Calculated properties

* Cu3PS4 (Pm), +0.8% biaxial strain in the (001) plane: LDA volume 16.8 Å³/atom; vs experimental value: unstrained Cu3PS4 (Pmn21): volume 17.52 Å³/atom (diffraction)
* CoCu (#187): WC volume 10.9 Å³/atom
* RuCuAl2 (#67): vdW-DF-C09 volume 13.3 Å³/atom
* YBr3 (Pm-3m): PBE volume 43.5 Å³/atom
* LaNi2P2 (#139): r2SCAN volume 15.5 Å³/atom; vs experimental value: volume 15.47 Å³/atom (diffraction)
* Be3Cd2Zn2Se7 (#160): PBEsol volume 21.5 Å³/atom
* Hf4CN3 (#221), 7.5 GPa: PET-OMat-S (machine-learned potential) volume 11.5 Å³/atom
* Ba4Cu2P3Cl3 (#12): PBEsol volume 28.5 Å³/atom